Calculated properties

Formula	Space group	Case	Theory	Remark	Result	experiment
Mg2AgCuAs2	P-4m2	Pb replacing As, 1 out of 8	PBE	-	density of states within about 0.4 eV of the Fermi energy 0.170 states/eV per atom	-
PdPtSe2S2	P-1	2D sheet, 1 ML	rev-vdW-DF2	-	mean distance to the closest neighbouring atom 2.302 angstrom; thickness between the outermost atoms 1.709 angstrom; lattice parameter a 5.537 angstrom; unit-cell edge length b 5.656 angstrom	-
Co3Pt2Ni3	Pmmm	-	PBEsol	-	lattice parameter a 3.587 angstrom; unit-cell edge length b 3.635 angstrom; cell length c 7.191 angstrom	-
TaW3Ag	Cm	(010) facet, d_slab = 6.8 Å	PBEsol	-	surface energy σ 2.78 J/m²	-
InGaNAs	P3m1	(11-20) surface, 7.2 Å film	r²SCAN+D3(BJ)	doubtful: it includes the strain energy of another functional's geometry	surface energy σ 0.03 J/m²	-
HfZrTiN3	Imm2	(010) facet, d_slab = 6.7 Å	PBEsol	-	mean distance to the closest neighbouring atom 2.141 angstrom; geometric slab thickness excluding atomic radii 4.603 angstrom; shortest nearest-neighbor distance 2.021 angstrom	-
demicheleite-(I) (bismuth sulfide iodide)	Pnma	(010) facet, d_slab = 6.2 Å	PBE+D3	-	calculated direct band gap 1.507 eV	bulk BiSI (Pnma): smallest direct gap = 1.63 eV (room-temperature photoluminescence peak)
NiTi2	Fm-3m	(111) facet, d_slab = 6.7 Å	PBEsol	-	mean distance to the closest neighbouring atom 2.473 angstrom; geometric slab thickness excluding atomic radii 4.849 angstrom; shortest nearest-neighbor distance 2.470 angstrom	-
TiCrSe2	P-3m1	(10-10) facet, d_slab = 9.5 Å	MACE-MPA-0 (machine-learned potential)	-	surface energy σ 0.51 J/m²	-
PtSeTe	P3m1	(11-20) facet, d_slab = 3.9 Å	PBE	-	conduction band minimum below the vacuum level 4.24 eV	-
TiTaC	Imma	-	PBEsol	-	density of states within about 0.4 eV of the Fermi energy 0.626 states/eV per atom	-
Hf2PtCu	P4/mmm	-	r2SCAN	-	average volume per atom 17.4 Å³ per atom	-
CdZn2S2Se	Imm2	(100) facet, d_slab = 5.9 Å	PBEsol	-	surface energy σ 0.46 J/m²	-
YAl3PN3	Cm	-	PBE	-	directionally averaged hole effective mass (harmonic mean) 0.416 m0; ΔE_mix vs. Cm YAl3N4 and Cm YAl3P4 -49.97 meV atom⁻¹	-
AlGa3O6	Cm	-	PBEsol	-	average volume per atom 10.2 Å³ per atom	-
β-Ga2O3	C2/m	(100) surface, 6.1 Å film	PBE0@PBE	-	ionization potential 8.80 eV	-